We ran PBE on rhombohedral NbVCN [R3m] and found that its mean atomic volume is 10 Å³/atom.

We ran LDA on alpha-cristobalite SiO2 [P41212] (+3% biaxial strain in the (110) plane) and found that its cell length a is 5.022 angstrom, its c-axis length is 7.048 angstrom, its ρ is 2.245 g/cm^3, its average nearest-neighbor distance is 1.609 angstrom, its shortest O–neighbor distance in the first coordination shell is 1.609 angstrom and its first-shell O bond distance (max.) is 1.609 angstrom. As measured, unstrained SiO2 (cristobalite, P41212) has a density of 2.3 g/cm³ (listed as specific gravity). As measured, unstrained SiO2 (α-cristobalite, P41212) has a = 4.973, c = 6.924 Å.

When orthorhombic Nb2Ti2CN3 [Pmmm] (+2% biaxial strain in (100), no Poisson relaxation) is calculated with PBEsol, the average nearest-neighbor distance is 2.172 angstrom, the shortest Nb–neighbor distance in the first coordination shell is 2.148 angstrom and the first-shell Nb bond distance (max.) is 2.225 angstrom.

When trigonal MgCdO2 [P3m1] is calculated with LDA, the theoretical minimum vertical band gap is 0.719 eV.

We ran r²SCAN on rhombohedral ZnCd3S3Se [R3m] and found that its mean atomic volume is 25 Å³/atom.

We ran PBE on tetragonal Ni2LaP2 [I4/mmm] (+2% [110] uniaxial strain) and found that its mean atomic volume is 16 Å³/atom. As measured, unstrained Ni2LaP2 (I4/mmm) has a volume of 15.47 Å³/atom (diffraction).

We ran r²SCAN on tetragonal TaPb2LuO6 [P4/mmm] (remark: doubtful) and found that its conduction-band effective mass is 0.50 m0.

We ran PBE+D3(BJ) on hexagonal diamond elemental tin and found that its mean atomic volume is 35 Å³/atom. In the lab, Sn (I41/amd) shows a volume of 27.05 Å³/atom (diffraction).

When CdMnTe2 [P4/mmm] is calculated with PBEsol (remark: not the ground state), the mean atomic volume is 25 Å³/atom.

We ran PBEsol on tetragonal AlRuLa2O6 [I4/m] (+1.5% biaxial strain in (001), no Poisson relaxation) and found that its DOS within ~0.2 eV of EF is 0.432 states/eV per atom, its spin polarisation of the electronic states near the Fermi level is -85.59 %, its maximum spin magnetic moment on a single atom is 0.711 μ_B, its total energy per atom referenced to zero strain is 6.621 meV per atom and its average in-plane stress (σxx + σyy)/2 (tensile > 0) is 6.154 GPa.

When rhombohedral OsNbLi2S6 [R3] is calculated with LDA, the ρ is 4.847 g/cm^3, the average nearest-neighbor distance is 2.340 angstrom, the cell length a is 6.070 angstrom, the c-axis length is 15.76 angstrom and the average nearest-neighbor distance at the 3-coordinate S site is 2.366 angstrom.

We ran PBEsol on NbRuCo [Imma] and found that its enthalpy of formation is -0.1 eV/atom.